DFT results

cubic AlP (1.5 GPa) was studied in r2SCAN+D3(BJ), where its static dielectric constant equals 9. Experiment gives AlP (F-43m) at ambient pressure a static permittivity of 9.8 (compilation).

Within GGA-PBEsol, InAlO₃ in R32, rhombohedral is found to have a static dielectric constant of 13.

Within GGA-PBE, YLuSe₂F₂ in R3̄m, rhombohedral is found to have a static dielectric constant of 17.

MgCdZnO₃ in Imm2, orthorhombic (uniaxial ε_[100] = +3%, ε⊥ = 0) was studied in GGA-PBE (remark: doubtful), where its static dielectric constant equals 10.

SrMgH₄ in Cmc2₁, orthorhombic (2 GPa) was studied in GGA-PBE, where its static dielectric constant equals 13.

rutile MgF₂ was studied in r2SCAN+D3(BJ), where its static dielectric constant equals 5. In experiments on it, the static permittivity is 5.289 (powder, 300 K, capacitance at 1 kHz).

ordered AlP₀.₅As₀.₅ in R3m, rhombohedral (biaxially strained by -1.2% in the (0001) plane) was studied in GGA-PBEsol, where its static dielectric constant equals 11.

ordered Mg₀.₅Zn₀.₅O in P3m1, trigonal (uniaxial ε_[0001] = +3.6%, ε⊥ = 0) was studied in GGA-PBE, where its static dielectric constant equals 8.

Within PBE+D3(BJ), hexagonal HgO (uniaxial ε_[11̄00] = +1.5%, ε⊥ = 0) (remark: doubtful) is found to have a static dielectric constant of 12. In experiments on unstrained HgO (red, Pnma), the static permittivity is 12.6 (298 K, at 100 kHz).

Within GGA-PBE, Ba₃ZrSn₂O₉ in P4/mmm, tetragonal (biaxially strained by +2.4% in the (001) plane) (remark: doubtful) is found to have a static dielectric constant of 52.

B1 LiF was studied in GGA-PBEsol, where its static dielectric constant equals 9. When LiF (Fm-3m) is measured, the static permittivity is 9 (298 K, dc).

YSc₂InN₄ in P2/m, monoclinic (-1% strain applied along the [001] axis) was studied in GGA-PBE (remark: doubtful), where its static dielectric constant equals 56.